DFT results

Crystal; Symmetry; System; Method; Remark; Electron work function [eV]; observed
(221) Pt surface; Fm-3m; stepped surface with (111) terraces, unreconstructed; PBEsol; not checked against measurements; 5.55; Pt (Fm-3m): work function 5.65 eV (photoelectric effect and contact potential difference)
Rh; Fm-3m; (7 5 -1) free surface, stepped surface with (110) terraces, unreconstructed; PBEsol; not checked against measurements; 4.71; -